Q: What does r²SCAN give for La4Ir3 [I-43d]?
A: The modulus of rigidity is 19.5 GPa, the Young's modulus E is 53.8 GPa, the Poisson ratio (ν) is 0.38, the calculated density is 10.4 g/cc, the bulk modulus is 72.9 GPa and the universal elastic anisotropy (A_U) is 0.73.

Task: estimate the r2SCAN+rVV10 result for YInS3 [P21/m].
Answer: modulus of rigidity 15.7 GPa, Young's modulus E 41.7 GPa, Poisson ratio (ν) 0.32, calculated density 3.65 g/cc, bulk modulus 38.4 GPa and universal elastic anisotropy (A_U) 1.3

Q: What does r2SCAN+U give for Ni(O2)F [C2221]?
A: The modulus of rigidity is 45.5 GPa, the Young's modulus E is 118 GPa, the Poisson ratio (ν) is 0.29, the calculated density is 4.58 g/cc, the bulk modulus is 91.2 GPa and the universal elastic anisotropy (A_U) is 4.2.

Q: What does r²SCAN give for C14 Laves phase Mg2Cu3Si?
A: The modulus of rigidity is 72.3 GPa, the Young's modulus E is 178 GPa, the Poisson ratio (ν) is 0.23, the calculated density is 5.29 g/cc, the bulk modulus is 110 GPa and the universal elastic anisotropy (A_U) is 0.10.

Q: What does r²SCAN give for lanthanum hexaboride [Pm-3m]?
A: The modulus of rigidity is 140 GPa, the Young's modulus E is 334 GPa, the Poisson ratio (ν) is 0.19, the calculated density is 4.72 g/cc, the bulk modulus is 181 GPa and the universal elastic anisotropy (A_U) is 0.97.
Experimentally, it has a Young's modulus of 400 GPa, a Poisson's ratio of 0.2, a density of 4.76 g/cm³ and a bulk modulus of 173 GPa (CaB6 type).

Task: estimate the r²SCAN result for Pd5InAl2 [I4/mmm].
Answer: modulus of rigidity 49.8 GPa, Young's modulus E 135 GPa, Poisson ratio (ν) 0.36, calculated density 9.65 g/cc, bulk modulus 158 GPa and universal elastic anisotropy (A_U) 0.66

Q: What does r²SCAN give for GdRuGa3 [Pm-3m]?
A: The modulus of rigidity is 65.5 GPa, the Young's modulus E is 166 GPa, the Poisson ratio (ν) is 0.27, the calculated density is 8.82 g/cc, the bulk modulus is 118 GPa and the universal elastic anisotropy (A_U) is 0.37.

Q: What does r²SCAN give for Nb5Si2As [I4/mcm]?
A: The modulus of rigidity is 121 GPa, the Young's modulus E is 303 GPa, the Poisson ratio (ν) is 0.25, the calculated density is 7.62 g/cc, the bulk modulus is 201 GPa and the universal elastic anisotropy (A_U) is 0.04.

Task: estimate the r2SCAN+U+rVV10 result for BaCrSn2F8 [P-1].
Answer: modulus of rigidity 19.6 GPa, Young's modulus E 50.8 GPa, Poisson ratio (ν) 0.29, calculated density 5.24 g/cc, bulk modulus 39.3 GPa and universal elastic anisotropy (A_U) 2.1

Q: What does r²SCAN give for Sr2Pd3ZnSi4 [P-4m2]?
A: The modulus of rigidity is 43.8 GPa, the Young's modulus E is 114 GPa, the Poisson ratio (ν) is 0.31, the calculated density is 6.02 g/cc, the bulk modulus is 97.8 GPa and the universal elastic anisotropy (A_U) is 0.47.

Q: What does r²SCAN give for Sc5Ge3 [P63/mcm]?
A: The modulus of rigidity is 72.7 GPa, the Young's modulus E is 172 GPa, the Poisson ratio (ν) is 0.18, the calculated density is 4.57 g/cc, the bulk modulus is 89.2 GPa and the universal elastic anisotropy (A_U) is 0.09.

Task: estimate the r²SCAN result for HfZrMnSi2 [C2/m].
Answer: modulus of rigidity 96.3 GPa, Young's modulus E 234 GPa, Poisson ratio (ν) 0.22, calculated density 7.68 g/cc, bulk modulus 137 GPa and universal elastic anisotropy (A_U) 0.28

Task: estimate the r²SCAN result for LaY3 [Cmmm].
Answer: modulus of rigidity 21.1 GPa, Young's modulus E 50.8 GPa, Poisson ratio (ν) 0.21, calculated density 4.89 g/cc, bulk modulus 28.7 GPa and universal elastic anisotropy (A_U) 1.8

Q: What does r²SCAN give for RhPd4Pt3 [Pmm2]?
A: The modulus of rigidity is 73.0 GPa, the Young's modulus E is 197 GPa, the Poisson ratio (ν) is 0.35, the calculated density is 15.4 g/cc, the bulk modulus is 217 GPa and the universal elastic anisotropy (A_U) is 0.95.

Task: estimate the r2SCAN+rVV10 result for Cu2ZnSnTeSe3 [Cm].
Answer: modulus of rigidity 25.6 GPa, Young's modulus E 67.6 GPa, Poisson ratio (ν) 0.32, calculated density 5.83 g/cc, bulk modulus 63.7 GPa and universal elastic anisotropy (A_U) 0.89

Task: estimate the r²SCAN result for stannite copper cadmium germanium selenide [I-42m].
Answer: modulus of rigidity 24.9 GPa, Young's modulus E 66.3 GPa, Poisson ratio (ν) 0.33, calculated density 5.65 g/cc, bulk modulus 64.0 GPa and universal elastic anisotropy (A_U) 0.92
When it is measured, the density is 5.707 g/cm³ (stannite, 300 K, X-ray).

Q: What does r²SCAN give for hafnium diarsenide [Pnma]?
A: The modulus of rigidity is 80.4 GPa, the Young's modulus E is 198 GPa, the Poisson ratio (ν) is 0.23, the calculated density is 9.66 g/cc, the bulk modulus is 121 GPa and the universal elastic anisotropy (A_U) is 0.16.

Task: estimate the r²SCAN result for FeNi4Pt3 [Immm].
Answer: modulus of rigidity 96.3 GPa, Young's modulus E 253 GPa, Poisson ratio (ν) 0.31, calculated density 14.3 g/cc, bulk modulus 227 GPa and universal elastic anisotropy (A_U) 0.50

Q: What does r2SCAN+rVV10 give for NiPtBi [P-3m1]?
A: The modulus of rigidity is 28.1 GPa, the Young's modulus E is 74.0 GPa, the Poisson ratio (ν) is 0.32, the calculated density is 13.1 g/cc, the bulk modulus is 63.5 GPa and the universal elastic anisotropy (A_U) is 1.5.

Q: What does r2SCAN+U give for BaYCuCoO5 [P4mm]?
A: The modulus of rigidity is 63.7 GPa, the Young's modulus E is 163 GPa, the Poisson ratio (ν) is 0.28, the calculated density is 6.25 g/cc, the bulk modulus is 111 GPa and the universal elastic anisotropy (A_U) is 1.2.

Task: estimate the r²SCAN result for Sc4GaTeSe2 [P2/m].
Answer: modulus of rigidity 42.7 GPa, Young's modulus E 107 GPa, Poisson ratio (ν) 0.26, calculated density 5.06 g/cc, bulk modulus 73.9 GPa and universal elastic anisotropy (A_U) 0.82

Task: estimate the r²SCAN result for Ti3Mo13 [Amm2].
Answer: modulus of rigidity 104 GPa, Young's modulus E 272 GPa, Poisson ratio (ν) 0.31, calculated density 9.25 g/cc, bulk modulus 239 GPa and universal elastic anisotropy (A_U) 0.30

Q: What does r2SCAN+U give for Mg2CoWO6 [R3]?
A: The modulus of rigidity is 69.9 GPa, the Young's modulus E is 182 GPa, the Poisson ratio (ν) is 0.30, the calculated density is 6.07 g/cc, the bulk modulus is 154 GPa and the universal elastic anisotropy (A_U) is 0.54.

Q: What does r²SCAN give for Ag3Al5 [Cm]?
A: The modulus of rigidity is 42.8 GPa, the Young's modulus E is 112 GPa, the Poisson ratio (ν) is 0.31, the calculated density is 5.83 g/cc, the bulk modulus is 100 GPa and the universal elastic anisotropy (A_U) is 0.39.

Task: estimate the r²SCAN result for Y5Sc4Pd4 [I4/m].
Answer: modulus of rigidity 19.4 GPa, Young's modulus E 53.0 GPa, Poisson ratio (ν) 0.37, calculated density 5.55 g/cc, bulk modulus 66.5 GPa and universal elastic anisotropy (A_U) 0.74

Q: What does r²SCAN give for Nb2VAlB8 [P6/mmm]?
A: The modulus of rigidity is 189 GPa, the Young's modulus E is 455 GPa, the Poisson ratio (ν) is 0.21, the calculated density is 5.57 g/cc, the bulk modulus is 255 GPa and the universal elastic anisotropy (A_U) is 0.62.

Q: What does r²SCAN give for Sc3NiRu2Sn3 [P-62m]?
A: The modulus of rigidity is 51.2 GPa, the Young's modulus E is 136 GPa, the Poisson ratio (ν) is 0.32, the calculated density is 7.65 g/cc, the bulk modulus is 127 GPa and the universal elastic anisotropy (A_U) is 0.37.

Q: What does r2SCAN+rVV10 give for ZnSb [P21/c]?
A: The modulus of rigidity is 31.1 GPa, the Young's modulus E is 77.4 GPa, the Poisson ratio (ν) is 0.24, the calculated density is 6.18 g/cc, the bulk modulus is 49.3 GPa and the universal elastic anisotropy (A_U) is 0.93.
Experimentally, ZnSb (Pbca) has a shear modulus of 32.2 GPa (at 300 K, from ultrasonic elastic constants), a Young's modulus of 80.6 GPa (single crystal, 300 K, Hill average of ultrasonic elastic constants), a Poisson's ratio of 0.253 (single crystal, 300 K, Hill average of ultrasonic elastic constants), a density of 6.383 g/cm³ and a bulk modulus of 54.8 GPa (roughly, at 300 K, from ultrasonic elastic constants).

Task: estimate the r²SCAN result for Nb7Mo [I4/mmm].
Answer: modulus of rigidity 18.4 GPa, Young's modulus E 53.4 GPa, Poisson ratio (ν) 0.45, calculated density 8.77 g/cc, bulk modulus 184 GPa and universal elastic anisotropy (A_U) 10

Q: What does r2SCAN+rVV10 give for Ba2ZrSeS3 [Immm]?
A: The modulus of rigidity is 29.1 GPa, the Young's modulus E is 75.1 GPa, the Poisson ratio (ν) is 0.29, the calculated density is 4.45 g/cc, the bulk modulus is 59.1 GPa and the universal elastic anisotropy (A_U) is 0.75.

Task: estimate the r²SCAN result for Mo2N3 [Cm].
Answer: modulus of rigidity 171 GPa, Young's modulus E 421 GPa, Poisson ratio (ν) 0.23, calculated density 7.19 g/cc, bulk modulus 258 GPa and universal elastic anisotropy (A_U) 0.08

Q: What does r2SCAN+rVV10 give for P2Te [C2/m]?
A: The modulus of rigidity is 15.3 GPa, the Young's modulus E is 39.5 GPa, the Poisson ratio (ν) is 0.29, the calculated density is 4.39 g/cc, the bulk modulus is 24.7 GPa and the universal elastic anisotropy (A_U) is 5.7.